Computed values

Bi2O6W [Pca21] by MS2 -> lattice constant a 5.462 angstrom, unit-cell parameter b 16.514 angstrom, c-axis length 5.471 angstrom; vs experiment: a = 5.437, b = 16.43, c = 5.458 Å (diffraction, on the paper's own axes)
α-ZrSi [Pnma] by GGA-PBEsol -> lattice constant a 6.949 angstrom, c-axis length 5.280 angstrom; vs experiment: a = 6.968, b = 3.778, c = 5.291 Å (diffraction, on the paper's own axes)